First-principles data

formula & space group & case & theory & average volume per atom [Å^3/atom] & expt. \\
\hline
SnIn$_{2}$Au$_{3}$ & C2/m & - & PBEsol & 20.9 & - \\
GaBSb$_{2}$ & P3m1 & - & r2SCAN & 23.2 & - \\
zinc-blende GaN & F-43m & +2.4% biaxial strain in the (001) plane & GFN1-xTB (tight binding) & 13.2 & unstrained GaN (P63mc): volume = 11.52 Å³/atom (diffraction) \\
YRu2P2 & I4/mmm & - & PBEsol & 15.2 & - \\
ZnCaO$_{2}$ & Cmmm & - & PBE & 15.5 & - \\
BeIn2P2S & P-6m2 & - & r2SCAN & 22.8 & - \\
VTlSrO$_{4}$ & P2$_{1}$2$_{1}$2$_{1}$ & - & PBE+U & 16.6 & volume = 15.83 Å³/atom (diffraction) \\
LiBaF$_{3}$ (lithium barium fluoride) & Pm-3m & - & PBEsol & 12.4 & - \\
Pb$_{2}$ZrTiO$_{6}$ (PZT 50/50) & Amm2 & -1.5% biaxial strain in the (001) plane & PBE & 14.8 & - \\
Co$_{2}$Pt$_{2}$GeSi$_{3}$ & Pm & -2.4% biaxial strain in the (001) plane & PET-MAD-S 1.6 (machine-learned potential) & 13.3 & - \\
LaSiGeNbO8 & I-4m2 & - & r2SCAN & 12.2 & - \\
Cu3Mg2CdSb4 & P-42m & at 2 GPa & CHGNet 0.3.0 (machine-learned potential) & 24.5 & - \\
Be$_{3}$HgS$_{3}$Se & P3m1 & - & PBE & 17.7 & - \\
ZrNbN2 & P4/mmm & +0.75% uniaxial strain along [100] & PET-MAD-S 1.6 (machine-learned potential) & 11.5 & - \\
AlTiN$_{2}$ & R3m & - & PBE & 11.5 & - \\
W$_{2}$NbTa$_{2}$C$_{5}$ & R-3m & -3% biaxial strain in the (0001) plane & PBEsol & 10.3 & - \\